Q: What does r2SCAN+rVV10 give for rhombohedral Cs5I4Br [R-3m]?
A: The formation energy per atom is -1.84 eV atom⁻¹.

Task: estimate the r2SCAN meta-GGA result for Fe3Al8 [C2/c].
Answer: ρ_calc 4.29 g/cm^3 and D(EF) 0.27 per eV per atom

Q: What does r2SCAN meta-GGA give for ScMnGa5 [P4/mmm]?
A: The calculated bandgap is 0.00 eV.

Q: What does r2SCAN+rVV10 give for RbTlSe [C2/m]?
A: The B0 is 20 GPa.

Q: What does GGA-PBE give for orthorhombic WOs [Pmma] (ISPIN = 1)?
A: The formation energy per atom is 0.09 eV atom⁻¹.

Q: What does r2SCAN meta-GGA give for tetragonal Ba2CaBN3 [P4/mmm]?
A: The V/N is 19.0 Å³ per atom.

Task: estimate the r2SCAN meta-GGA result for tetragonal Rb2O [P4/nmm].
Answer: magnetic moment per atom 0.00 Bohr magnetons per atom

Task: estimate the r2SCAN+U result for hexagonal CsMn3O4 [P-62c].
Answer: V/N 18.2 Å³ per atom

Task: estimate the PBEsol, on the structure from r2SCAN, of the electrons alone result for Ca2BN2(N3) [R-3m].
Answer: n (PBEsol) 1.855 and optical birefringence from the PBEsol functional 0.373

Q: What does GGA-PBE give for PbCuF8 [P-1]?
A: The formation energy per atom is -1.40 eV atom⁻¹.

Task: estimate the vdW-DF3-opt2 result for monoclinic P2Se3 [Cm].
Answer: formation energy per atom 0.02 eV atom⁻¹

Q: What does GGA-PBE give for Mn5Si3-type Zr5Si3?
A: The V/N is 19.3 Å³ per atom.
Measurements on it find a volume of 18.71 Å³/atom (diffraction).

Q: What does r2SCAN meta-GGA give for orthorhombic ZrSiB [Cmcm]?
A: The V/N is 14.2 Å³ per atom.

Q: What does r2SCAN meta-GGA give for rhombohedral LiInSe2 [R-3m]?
A: The ρ_calc is 5.35 g/cm^3, the energy above the convex hull of competing phases is 65 meV/atom and the energy of cohesion is 3.24 eV atom⁻¹.
Measurements on LiInSe2 (orthorhombic, Pna21) find a density of 4.47 g/cm³.

Q: What does GGA-PBE give for Sc2CoNiGa2 [Pmc21]?
A: The magnetic moment per atom is 0.00 Bohr magnetons per atom.

Q: What does a learned potential, which relaxed it where DFT didn't give for triclinic Cu3MoO6 [P1]?
A: The average atomic volume at the MLIP-relaxed geometry is 11.74 Å³ per atom.

Task: estimate the r2SCAN+U result for triclinic Cr2O5 [P1].
Answer: magnetic moment per atom 0.00 Bohr magnetons per atom

Q: What does r2SCAN meta-GGA give for monoclinic Gd5Ru2O12 [C2/m]?
A: The maximum local magnetic moment is 6.87 μB and the net magnetization is 0.00 T.

Q: What does GGA-PBE give for hexagonal V5Si3O [P6_3/mcm]?
A: The magnetic moment per atom is 0.00 Bohr magnetons per atom.

Task: estimate the r2SCAN+rVV10 result for SrOs2P2 [I4/mmm].
Answer: V/N 18.4 Å³ per atom

Task: estimate the r2SCAN meta-GGA result for trigonal Rh3TiTe6 [P-31c].
Answer: maximum local magnetic moment 0.83 μB, net magnetization 0.06 T, magnitude of the spin polarisation P at the Fermi energy 72 % and ferromagnetic stabilization energy relative to the lowest competing magnetic order 21 meV per magnetic atom

Task: estimate the a study of an altermagnet's splitting in HSE06 (with r2SCAN+U's k-mesh correction) result for rhombohedral BiFeO3 (remark: from a coarse k-mesh).
Answer: mean AM spin splitting at the HSE06 level 0.052 eV

Q: What does r2SCAN meta-GGA give for monoclinic La3Re2O10 [C2/m]?
A: The maximum local magnetic moment is 0.16 μB, the net magnetization is 0.00 T and the ferromagnetic stabilization energy relative to the lowest competing magnetic order is -4 meV per magnetic atom.

Task: estimate the GGA-PBE result for rhombohedral Na3Cr4O8 [R3m].
Answer: ρ_calc 4.22 g/cm^3, energy above the convex hull of competing phases 68 meV/atom and energy of cohesion 4.84 eV atom⁻¹